r2SCAN meta-GGA predicts that Ge$_2$O$_3$F$_2$ (space group P$\bar{1}$) (temperature: 600 K) has a median free path ℓ of the phonons that carry heat of 12 nm, a median group velocity of heat-carrying phonons of 3.7 km s⁻¹ and a median phonon scattering time for heat-carrying modes of 2.9 ps. r2SCAN+rVV10 gives BaSn3Te4 (space group Cmmm) a first-neighbor distance r(Sn–Te) of 3.15 Å and a first-neighbor distance r(Ba–Te) of 3.38 Å. HSE06 hybrid DFT gives LaYGa$_2$O$_6$ (space group Pmc2$_1$) a high-frequency dielectric constant ε$_∞$ of 4.18, an optical index n of 2.04, a n$_{max}$ − n$_{min}$ of 0.021, a sub-gap reflectivity R of 0.118 and a clamped-ion polarisability of 14.1 Å³ per formula unit. HSE06+SOC gives CB electrons in K$_3$Ag$_3$As$_2$ (space group R$\bar{3}$m) a maximum PF/τ at room temperature of 9.6 ×10¹⁰ W/(m K² s), a maximum PF/τ at 600 K of 32 ×10¹⁰ W/(m K² s) and a maximum PF/τ at 900 K of 56 ×10¹⁰ W/(m K² s). r2SCAN meta-GGA gives La$_4$O$_4$Se$_3$ (space group Amm2) (temperature: 600 K) a median v$_g$ (heat carriers, lowest-κ direction) of 1.8 km s⁻¹ and a median lifetime of the phonons responsible for heat conduction along the hardest heat-flow direction of 10 ps. r2SCAN meta-GGA gives RbAsO2 (space group Pbcm) an atomic volume of 19.9 Å3/atom. In experiments on it, the volume is 19.13 Å³/atom (diffraction). r2SCAN meta-GGA predicts that PdP$_3$ (space group Im$\bar{3}$) has an average linear thermal expansion coefficient at 100 K of 4.0 ppm/°C, an average linear thermal expansion coefficient at 200 K of 7.4 ppm/°C, an average linear thermal expansion coefficient at room temperature of 8.6 ppm/°C, an average linear thermal expansion coefficient at 400 K of 9.2 ppm/°C, an average linear thermal expansion coefficient at 500 K of 9.5 ppm/°C and an average linear thermal expansion coefficient at 700 K of 9.8 ppm/°C. r2SCAN meta-GGA gives Sr$_4$PtTi$_3$O$_{12}$ (space group P4/m) an rms vibrational amplitude of oxygen in the c direction at 298 K of 0.093 Å and an rms thermal displacement of O atoms normal to the c axis at 298 K of 0.089 Å.